First-principles data

compound	symmetry	method	shear modulus of elasticity [GPa]	Young modulus [GPa]	lab value
HfHg7As16	P1	r2SCAN+rVV10	11	31	-
hexagonal KCa(CO<sub>3</sub>)F	P-6m2	r2SCAN	31	80	-
tetragonal CaRhSi<sub>3</sub>	I4mm	r2SCAN	40	107	-
Mg5GaSn	P4/mmm	r2SCAN	23	60	-
triclinic Zr<sub>7</sub>N<sub>8</sub>	P-1	r2SCAN+rVV10	156	384	-
rutile SnO<sub>2</sub>	-	r2SCAN+U	99	255	shear modulus 98 GPa (polycrystal, ultrasonic), Young's modulus 230 GPa (typical, dense ceramic)
orthorhombic VMnB<sub>3</sub>	Cmcm	r2SCAN	232	538	-
orthorhombic CuCdAlS<sub>3</sub>	C222<sub>1</sub>	r2SCAN	27	74	-
monoclinic Bi<sub>2</sub>(SeO<sub>4</sub>)(TeO<sub>3</sub>)<sub>2</sub>	C2/c	r2SCAN	21	54	-
orthorhombic InMoO<sub>4</sub>	Cmmm	r2SCAN+U	88	232	-
orthorhombic Mn<sub>4</sub>Fe<sub>3</sub>Al	Fmmm	r2SCAN	75	187	-
monoclinic La<sub>2</sub>MgNbO<sub>6</sub>	P2<sub>1</sub>/c	r2SCAN	70	183	-
orthorhombic SrZn<sub>2</sub>O<sub>3</sub>	Pnma	r2SCAN	40	107	-
hexagonal LaPtIn	P-62m	r2SCAN+rVV10	33	90	-
tetragonal BaAl<sub>3</sub>Sn	I4mm	r2SCAN	29	73	-
Mn2VSi	Fm-3m	r2SCAN	144	363	-
tetragonal RbSH	I4/m	r2SCAN+rVV10	12	30	-
triclinic AgZn<sub>3</sub>InS<sub>5</sub>	P1	r2SCAN+rVV10	25	67	-
olivine-type LiScSiO<sub>4</sub>	-	r2SCAN+rVV10	71	177	-
β-CrPO<sub>4</sub>	Cmcm	r2SCAN+U	89	219	-
tetragonal Cu<sub>2</sub>PtGa	P4/mmm	r2SCAN	51	139	-
tetragonal Al<sub>2</sub>AsSe	P4/mmm	r2SCAN	53	132	-
tetragonal Fe<sub>5</sub>GeB<sub>2</sub>	I4/mcm	r2SCAN	114	287	-
monoclinic Gd<sub>3</sub>(BO<sub>3</sub>)<sub>2</sub>(OH)<sub>3</sub>	Cc	r2SCAN	57	149	-